Calculated properties

r2SCAN+D3(BJ) predicts that an In substitutional on Pt (next to 6 Se) in PtSeTe [C2/m] (with 12.5% indium) has a unit-cell parameter a of 12.51 Å, a cell parameter along the b axis of 3.920 Å, a c of 12.43 Å, a mean distance between the dopant and its 6 nearest neighbours of 2.729 Å and a change in cell volume per atom of 1.421 %.

TM predicts that a Ru substitutional on Pd in PdSe2 (palladium diselenide) [Pbca] (1 of 8 replaced) (remark: doubtful: it includes the strain energy of another functional's geometry) has a substitution energy E_sub of -0.50 eV.

optB88-vdW gives Y6Si2SbTe3 [P-1] a mean density of states in a window of roughly ±0.4 eV centred on E_F of 0.257 states/eV per atom.

r2SCAN gives the TiCoGe (10-10) surface [P63mc] (6.9 Å thick film) a mean density of states in a window of roughly ±0.2 eV centred on E_F of 1.050 states/eV per atom.

PBEsol predicts that ordered NbAs0.5P0.5 [Cm] has a computed band gap E_g of 0.00 eV.

HSE06+D3 predicts that a sheet of SiSTe [P21/c] (2 layers) has a VBM depth below vacuum of 6.19 eV.

r2SCAN gives Cs2UI4Br2 [I4/mmm] (remark: doubtful: the cell and its end members may not have kept one structure) an alloy formation enthalpy from the Fm-3m parent compounds Cs2UBr6 and Cs2UI6 of -20.06 meV/atom.

PBEsol predicts that the Ti8Ir2Ga (1 1 0) surface [C2/m] (12.3 Å thick film) has a mean density of states in a window of roughly ±0.2 eV centred on E_F of 1.226 states/eV per atom.

HSE12s gives the Cu5Zn6 (0 1 0) surface [Immm] (9.4 Å thick film) (remark: doubtful) a mean density of states in a window of roughly ±0.2 eV centred on E_F of 0.247 states/eV per atom.

WC gives La3FeAu [C2/m] a mean density of states in a window of roughly ±0.2 eV centred on E_F of 1.297 states/eV per atom, a spin polarisation of the electronic states near the Fermi level of -16.89 % and a highest spin magnetic moment among all atomic sites of 1.841 μB.

MACE-MPA-0+D3(BJ) (machine-learned potential) predicts that CdCl2-type nickel(IV) oxide has a volume of 10.3 A^3/atom.

PBEsol predicts that BaAlSiF [P4/nmm] has a bulk modulus K of 54 GPa.

HSE06 predicts that Zn2Al3GaSe4S4 [P222] has a computed band gap E_g of 2.95 eV.

EAM (force field) predicts that Pd (palladium) [Cmcm] has a volume of 14.8 A^3/atom. Experiment gives Pd (Fm-3m) a volume of 14.75 Å³/atom (diffraction).

r2SCAN gives ordered W1.5Mo1.5Al [R32] a mean density of states in a window of roughly ±0.4 eV centred on E_F of 0.384 states/eV per atom.

PBEsol predicts that Ir2Si [Fm-3m] has a frequency of the lowest Γ-point optical mode (negative values denote imaginary frequencies) of 159.4 cm-1.

r2SCAN+rVV10 predicts that the SnTiO3 (0 1 0) surface [P21/m] (7.5 Å thick film) has an electron affinity (EA) of 3.27 eV.

r2SCAN+rVV10 gives a sheet of Ge4Se3Te [P21/m] (2 layers) a computed band gap E_g of 1.20 eV.

r2SCAN gives a Cl substitutional on O in La2Y2Ge2O [I4/mmm] (1 of 5 replaced) (remark: doubtful) a substitution energy E_sub of 4.76 eV.

PBEsol predicts that a neutral N vacancy (site 1 of 3) in Hf6CN5 [R-3] (48-atom cell) has a mean density of states in a window of roughly ±0.4 eV centred on E_F of 0.236 states/eV per atom.

PBEsol gives a neutral Pd-on-Sb antisite in Hf3Zr3PdSb2 [P31m] (27-atom cell, chemical potentials of the pure elements) an energy of formation of 1.68 eV.

vdW-DF3-opt1 predicts that the ScZrRuAg (1 1 0) surface [P4mm] (6.7 Å thick film) has a computed band gap E_g of 0.00 eV.

r2SCAN predicts that ZrTaW2C4 [P21/m] has an enthalpy of formation of -0.40 eV/atom.

r2SCAN+D3(BJ) gives a 2D sheet of NbMo2S5Se [Cm] (2 layers thick) (remark: doubtful) a vacuum work function of 5.84 eV.